Simulation summary

fcc copper (under biaxial strain of +0.75% in the (001) plane) was studied in PBEsol, where its ρ equals 9.304 g/cc, its average nearest-neighbor distance equals 2.514 Å, its smallest first-neighbour distance of copper equals 2.514 Å, its d_max from Cu to its first coordination shell equals 2.538 Å and its out-of-plane strain normal to (001) equals -1.173 %. Experimentally, unstrained Cu (fcc, Fm-3m) has a density of 8.89 g/cm³ (293 K).
Within PBEsol, Rh2LaSi2 (space group I4/mmm, tetragonal) is found to have a c-axis resistivity–mean free path product of 10.94 10⁻¹⁶ Ω m².
RhCuAg2 (space group P4/mmm) was studied in PBEsol, where its bulk modulus B equals 161 GPa.
Within PET-OMAD-S (machine-learned potential), thortveitite-type indium disilicate (remark: without LO-TO splitting) is found to have a highest Γ-point phonon frequency of 1126 cm⁻¹. When it is measured, the highest zone-centre phonon is 1175 cm⁻¹ (infrared spectroscopy).
PtTiSi (space group Pnma, orthorhombic) (using the ZrPtSi cell parameters) was studied in PBEsol, where its DOS within ~0.4 eV of E_F equals 0.539 states/eV per atom.
ZnLi7 (space group P-6m2, hexagonal) was studied in revTPSS (remark: doubtful: it includes the strain energy of another functional's geometry), where its ΔE_f equals -0.01 eV/atom.
MgHgS2 (space group P-4m2) (-1% biaxial strain in the (001) plane) was studied in PET-OMat-S (machine-learned potential), where its orientation-averaged phonon thermal conductivity at room temperature equals 2.583 W/m-K, its phonon thermal conductivity κ_ph in the plane normal to c at room temperature equals 3.196 W/m-K, its lattice thermal conductivity κ_L along c at room temperature equals 1.357 W/m-K and its average lattice thermal conductivity of the isotopically pure crystal at room temperature equals 2.619 W/m-K.
NbW3 (space group Pm-3m, cubic) was studied in PBEsol, where its lowest Γ-point phonon frequency excluding acoustic modes (imaginary reported as negative) equals 102.6 cm⁻¹.